DFT results

Q: What does HSE06@PBE give for ordered KCl0.5Br0.5 (space group R-3m) ([11-20] axis strained uniaxially by +3%)?
A: The calculated minimum direct band gap is 5.571 eV.

Task: estimate the DFT-PBE result for ordered Si0.75Sn0.25 (space group P-4m2).
Answer: cell volume per atom 23.9 Å³ per atom

Task: estimate the DFT (LDA) result for CuGaO2 (space group P4mm) (remark: doubtful: it includes the strain energy of another functional's geometry).
Answer: formation energy -0.94 eV per atom

Q: What does EAM (force field) give for CoAl3 (space group P4/mmm)?
A: The C44 is 47.00 GPa and the Hill-averaged Poisson ratio is 0.310.

Task: estimate the DFT-PBE result for fluorite-type LaH2 (space group Fm-3m).
Answer: C44 47.28 GPa, Hill-averaged Poisson ratio 0.272, longitudinal sound speed in the polycrystalline material 4.561 km s⁻¹, transverse elastic wave velocity in the polycrystal 2.551 km s⁻¹ and Debye characteristic temperature from elastic data 342.0 K
When LaH2 (Fm-3m) is measured, the Debye temperature is 243 K.

Task: estimate the SCAN result for ScYAl2N4 (space group P4/mmm).
Answer: reciprocal of the direction-averaged inverse hole effective mass 0.333 m_e

Task: estimate the DFT-PBE result for Ti (space group Fm-3m) (+0.8% uniaxial strain along [110]).
Answer: calculated electronic band gap 0.00 eV
As measured, unstrained Ti (hexagonal) has a band gap of 0 eV (a metal, no gap).

Task: estimate the DFT-PBEsol result for ordered Mg0.5Hg0.25Zn0.25S (space group P4mm).
Answer: formation energy -0.84 eV per atom

Task: estimate the MACE-MPA-0 (machine-learned potential) result for Ag3CuAl8 (space group C222).
Answer: Hill shear modulus 20.22 GPa, Young's modulus (Voigt–Reuss–Hill average) 56.24 GPa, Hill-averaged Poisson ratio 0.391, longitudinal sound speed in the polycrystalline material 4.822 km s⁻¹, transverse elastic wave velocity in the polycrystal 2.040 km s⁻¹ and Debye characteristic temperature from elastic data 266.1 K

Task: estimate the GFN1-xTB (tight binding) result for Bi8Te9 (space group R-3m).
Answer: cell volume per atom 30.8 Å³ per atom
In experiments on Bi8Te9 (R-3m), the volume is 34.02 Å³/atom (diffraction).

Q: What does DFT-r2SCAN give for NaPF4 (space group Cmcm) (on the lattice of NaBF4)?
A: The CBM effective mass is 1.29 m_e.

Task: estimate the DFT-PBEsol result for L10 NiPt (space group P4/mmm).
Answer: cell volume per atom 12.8 Å³ per atom